First-principles data

crystal & space group & system & functional & remark & result & experimental value \\
\hline
Be2AuAlO4 & P-3m1 & temperature: 300 & Boltzmann equation in r²SCAN & - & isotropic average of the lattice thermal conductivity tensor at 300 K (Boltzmann transport, r2SCAN meta-GGA) 54.31 W/m·K; lattice contribution to the thermal conductivity along the least conducting axis at 300 K, calculated by solving the BTE with the r²SCAN functional 19.25 W/m·K; lattice thermal conductivity anisotropy ratio κ_max/κ_min at 300 K (BTE, r2SCAN) 3.73; mean phonon Γ/ω at 300 K (r2SCAN BTE) 0.61 %; Wigner coherence term as a fraction of the total lattice thermal conductivity at 300 K (r2SCAN, Boltzmann transport) 0.61 % & - \\
InN & Pbam & temperature: 300 & Boltzmann equation in PET-MAD, on a structure that the potential relaxed and DFT didn't & without scattering by electrons & isotropic average of the lattice thermal conductivity κl at 300 K from MLP-based BTE calculations 55.50 W/m·K; largest principal value of the lattice thermal conductivity tensor at 300 K (machine learning interatomic potential, phonon BTE) 68.85 W/m·K; LTC in the most thermally resistive direction at 300 K from the phonon Boltzmann equation with MLIP force constants 44.69 W/m·K; MLIP-based Boltzmann-transport lattice thermal conductivity anisotropy (highest/lowest direction) at 300 K 1.54; isotropic average of κl at 300 K in the absence of isotopic disorder (MLFF-based Boltzmann transport calculation) 55.79 W/m·K; a-axis lattice thermal conductivity at 300 K (BTE, machine-learned potential) 44.69 W/m·K & InN (P63mc): thermal conductivity 120 W/(m K) (295 K), thermal conductivity 1.2 W/(cm K) \\
AlN₃OSi₂ & P2₁/m & temperature: 300, grain: 20 & Boltzmann equation in r²SCAN & - & isotropic average of the lattice thermal conductivity tensor at 300 K (Boltzmann transport, r2SCAN meta-GGA) 118.83 W/m·K; lattice contribution to the thermal conductivity along the least conducting axis at 300 K, calculated by solving the BTE with the r²SCAN functional 75.81 W/m·K; lattice thermal conductivity anisotropy ratio κ_max/κ_min at 300 K (BTE, r2SCAN) 2.58; mean phonon Γ/ω at 300 K (r2SCAN BTE) 0.25 %; Wigner coherence term as a fraction of the total lattice thermal conductivity at 300 K (r2SCAN, Boltzmann transport) 0.17 %; direction-averaged κL (r2SCAN, 300 K, 20 nm grains) 20.1 W/m·K & - \\
BaMgZn₄ & P6/mmm & - & r2SCAN meta-GGA & - & total magnetic moment per atom 0.00 μB per atom & - \\
MoO₆Te & R3̄ & - & r2SCAN meta-GGA & - & volumetric mass density 5.50 g/cc; atomisation energy per atom 4.56 eV per atom & - \\
(201)-oriented Be₂O₃Pd surface & P4₂/mmc & - & r2SCAN meta-GGA & - & surface formation energy 1.38 J/m² & - \\
GeHfSi & Cmcm & - & r2SCAN meta-GGA & - & phonon-limited resistivity at 300 K along the most conductive direction (r2SCAN) 14.40 micro-ohm cm; resistivity ratio of the least conductive to the most conductive direction at the r2SCAN level 3.64; ρph(77 K) from Ziman's formula with r2SCAN 2.47 micro-ohm cm; phonon-limited (1/ρ)(dρ/dT) at T = 300 K from r2SCAN 0.384 % per K; r2SCAN Drude scattering time τ at 300 K 15.1 fs; Drude plasma frequency calculated with r2SCAN 4.04 eV & - \\
(NF3)(CF4) & Cm & - & r²SCAN+rVV10 & - & volumetric mass density 2.27 g/cc; energy relative to the most stable decomposition products 6 meV/atom; atomisation energy per atom 3.42 eV per atom & - \\
CaAlO(BO3) & Cccm & - & r2SCAN meta-GGA & - & formation energy -3.14 eV per atom & - \\
Zr3BeB5 & P-62m & (30-32) surface & r2SCAN meta-GGA & - & electron work function 3.79 eV & - \\
half-Heusler InLiSi & - & - & r²SCAN+rVV10 & - & compression modulus 57 GPa & - \\
Ba₂CrO₆Os & Fm3̄m & temperature: 300 & r2SCAN meta-GGA & - & fractional four-phonon contribution to the inverse lifetime of heat-carrying phonons at 300 K from Boltzmann transport theory at the r2SCAN level 3.0 %; thermal-conductivity-weighted median phonon mean free path at 300 K from r2SCAN BTE calculations 64.3 nm & - \\